First-principles data

We ran MS2 on C11b molybdenum disilicide and found that its energy of formation is -0.37 eV/atom. Experimentally, MoSi2 (I4/mmm) has a formation enthalpy of -132 kJ/mol (298 K, Knudsen effusion).

When NbS₂Cl₂ [C2/m] is calculated with vdW-DF-cx, the energy of formation is -1.18 eV/atom.